A15 Nb3Pt: calculated and measured properties

Density. Calculations give 11.68 g/cm³ with DFT (PBEsol), 11.26 g/cm³ with DFT (PBE) and 11.38 g/cm³ with DFT (r2SCAN). In the lab it is 11.5 g/cm³.

Volume. Calculations give 17.65 Å³/atom with SevenNet-0 (machine-learned potential), 16.85 Å³/atom with DFT (PBEsol), 16.55 Å³/atom with DFT-LDA, 17.41 Å³/atom with DFT (PBE), 16.97 Å³/atom with OFR2, 17.01 Å³/atom with vdW-DF-cx, 17.23 Å³/atom with rSCAN, 17.57 Å³/atom with PET-OMat-S (machine-learned potential), 17.1 Å³/atom with hybrid DFT (HSE06), 17.04 Å³/atom with MS1, 17.52 Å³/atom with MACE-MPA-0 (machine-learned potential), 16.85 Å³/atom with SG4, 17.28 Å³/atom with DFT (r2SCAN) and 16.99 Å³/atom with WC. Measurements give 17.13 Å³/atom (diffraction) and 17.16 Å³/atom (diffraction).